Computed values

Crystal	Space group	System	expt.	Theory	Result
NaCl-type tin antimonide	-	-	-	PET-OMAD-S (machine-learned potential)	VRH shear modulus G 27.15 GPa; Young's modulus (Voigt–Reuss–Hill average) 69.89 GPa; elastic stiffness constant C11 126.8 GPa; elastic stiffness constant C12 18.68 GPa; elastic stiffness constant C44 16.45 GPa; polycrystalline Poisson's ratio ν (Hill average) 0.287
TiSi2C3	P3m1	-1.5% biaxial strain parallel to (0001)	-	PET-OMat-S (machine-learned potential)	atomic volume 11.2 Å^3/atom
cubic zinc selenide	-	-	volume 22.55 Å³/atom (diffraction)	r2SCAN	atomic volume 22.7 Å^3/atom
NaCl	Fm-3m	on the lattice of NaBr	unstrained NaCl (NaCl structure, Fm-3m): band gap 8.5 eV (approximate value)	GW (G0W0 from LDA)	calculated smallest valence-to-conduction band gap at the same k-point 7.487 eV
rock-salt SrO	Fm-3m	-	volume 14.99 Å³/atom (diffraction)	PBE	atomic volume 17.6 Å^3/atom
HfZrBSi	P4/mmm	-	-	PBEsol	wavenumber of the lowest-lying optical phonon at the Brillouin zone centre (negative if imaginary) 109.7 cm^-1; phonon contribution to the basal-plane electrical resistivity at 300 K 11.52 μΩ cm; ρc (phonon-limited, 300 K) 11.38 μΩ cm; dimensionless electron–phonon coupling λel-ph 0.343; electronic mean free path ℓ at 300 K 11.19 nm
wurtzite AlN	P63mc	-	-	PBE+D3(BJ)	electron effective mass m* 0.30 m_0
CaC2 (calcium carbide)	I4/mmm	P = 5 GPa	-	PBEsol	electron effective mass m* 0.40 m_0